{"compound": "Hf2Ti5IrSi8", "space_group": "#6", "system": "+3.6% (010) biaxial strain, out-of-plane dimension fixed", "method": "r²SCAN+SOC", "DOS within ~0.4 eV of EF [states/eV per atom]": 0.485}
{"compound": "Nb2ZrN3", "space_group": "#10", "system": "in the Hf2ZrN3 lattice", "method": "r²SCAN", "DOS within ~0.4 eV of EF [states/eV per atom]": 0.437}
{"compound": "Mg5Co9P7", "space_group": "#174", "method": "SCAN", "DOS within ~0.4 eV of EF [states/eV per atom]": 0.604}
{"compound": "Ru7Rh2Pt5", "space_group": "P3m1", "system": "+1.6% biaxial strain in the (10-10) plane", "method": "r²SCAN", "DOS within ~0.4 eV of EF [states/eV per atom]": 1.179, "total energy per atom referenced to zero strain [meV/atom]": 10.78, "⟨σ∥⟩ (tension positive) [GPa]": 7.420}
{"compound": "Mn2AlB2 MAB phase", "space_group": "Cmmm", "system": "spins alternating (100) planes", "measured": "Mn2AlB2 (Cmmm): ordered moment 0.71 μB (for Mn, 1.6 K, neutron powder diffraction)", "method": "LDA", "DOS within ~0.4 eV of EF [states/eV per atom]": 0.632, "spin polarisation near the Fermi level [%]": 7.84, "max. atomic spin moment ms [μ_B]": 0.216}
{"compound": "Cr5Te8", "space_group": "#164", "method": "LAK", "DOS within ~0.4 eV of EF [states/eV per atom]": 0.311, "spin polarisation near the Fermi level [%]": 59.28, "max. atomic spin moment ms [μ_B]": 3.365}
{"compound": "güggenite (MgCu2O3)", "system": "biaxially strained by +1.5% in the (001) plane", "method": "PBEsol", "DOS within ~0.4 eV of EF [states/eV per atom]": 0.361, "total energy per atom referenced to zero strain [meV/atom]": 3.301, "⟨σ∥⟩ (tension positive) [GPa]": 3.786}
{"compound": "In2Ga3AuBi6", "space_group": "#156", "method": "PBE", "DOS within ~0.4 eV of EF [states/eV per atom]": 0.302}
{"compound": "Sn2Ge3Pb7", "space_group": "P3m1", "method": "r²SCAN", "DOS within ~0.4 eV of EF [states/eV per atom]": 0.292}
{"compound": "AlVTe4", "system": "ultrathin sheet", "method": "PBEsol", "DOS within ~0.4 eV of EF [states/eV per atom]": 0.560, "max. atomic spin moment ms [μ_B]": 1.093}
{"compound": "NiAuAg6In4", "space_group": "#8", "system": "+2% (010) biaxial strain, out-of-plane dimension fixed", "method": "PBEsol", "DOS within ~0.4 eV of EF [states/eV per atom]": 0.364, "total energy per atom referenced to zero strain [meV/atom]": 8.969, "⟨σ∥⟩ (tension positive) [GPa]": 3.829}
{"compound": "HgFeAl4Se8", "space_group": "#216", "system": "in the HgFeAl4S8 lattice", "method": "PBEsol", "DOS within ~0.4 eV of EF [states/eV per atom]": 0.255, "spin polarisation near the Fermi level [%]": -57.02, "max. atomic spin moment ms [μ_B]": 2.979}
{"compound": "Mo3ReS5Se3", "space_group": "#156", "system": "under uniaxial strain of -1.2% in the [11-20] direction", "method": "GFN1-xTB (tight binding)", "remark": "doubtful: it relaxed to a cell whose proportions differ from the given one's by over 8%", "DOS within ~0.4 eV of EF [states/eV per atom]": 0.308, "total energy per atom referenced to zero strain [meV/atom]": 0.835, "stress along the uniaxial loading direction (positive for tension) [GPa]": -1.191}
{"compound": "Sn3Sb2Te6", "space_group": "#12", "system": "+1.5% (010) biaxial strain, out-of-plane dimension fixed", "method": "PBEsol", "DOS within ~0.4 eV of EF [states/eV per atom]": 0.350, "total energy per atom referenced to zero strain [meV/atom]": 4.542, "⟨σ∥⟩ (tension positive) [GPa]": 1.520}
{"compound": "TiMo3Se8", "space_group": "#44", "method": "rev-vdW-DF2", "DOS within ~0.4 eV of EF [states/eV per atom]": 0.391}
{"compound": "tritungsten carbide (W3C)", "space_group": "#62", "system": "-2.4% (010) biaxial strain, out-of-plane dimension fixed", "method": "LAK", "DOS within ~0.4 eV of EF [states/eV per atom]": 0.352}
{"compound": "KRu2S6", "space_group": "#227", "method": "PBE", "DOS within ~0.4 eV of EF [states/eV per atom]": 1.043}
{"compound": "WSnS4", "space_group": "#74", "system": "+1% axial strain along [010] at fixed cross-section", "method": "rev-vdW-DF2", "DOS within ~0.4 eV of EF [states/eV per atom]": 0.396}
{"compound": "Ga3Al3N5As", "space_group": "Cm", "method": "PBE+D4", "DOS within ~0.4 eV of EF [states/eV per atom]": 0.048}
{"compound": "Li3Ni3AgO8", "space_group": "R-3m", "method": "PBE", "DOS within ~0.4 eV of EF [states/eV per atom]": 0.465, "spin polarisation near the Fermi level [%]": 41.74, "max. atomic spin moment ms [μ_B]": 0.618}
{"compound": "SrLa", "space_group": "#65", "system": "in the SrEu lattice", "method": "PBE", "remark": "doubtful", "DOS within ~0.4 eV of EF [states/eV per atom]": 1.809}
{"compound": "Sb4Ga3As7", "space_group": "#160", "method": "PBE", "DOS within ~0.4 eV of EF [states/eV per atom]": 0.280}
{"compound": "μ-Ta7Fe6", "system": "biaxially strained by +1.6% in the (0001) plane", "method": "PBEsol", "DOS within ~0.4 eV of EF [states/eV per atom]": 1.126, "spin polarisation near the Fermi level [%]": -14.32, "max. atomic spin moment ms [μ_B]": 1.082, "total energy per atom referenced to zero strain [meV/atom]": 8.805, "⟨σ∥⟩ (tension positive) [GPa]": 5.837}
{"compound": "niobium(IV) selenide (NbSe2)", "space_group": "#88", "method": "r²SCAN", "DOS within ~0.4 eV of EF [states/eV per atom]": 0.363}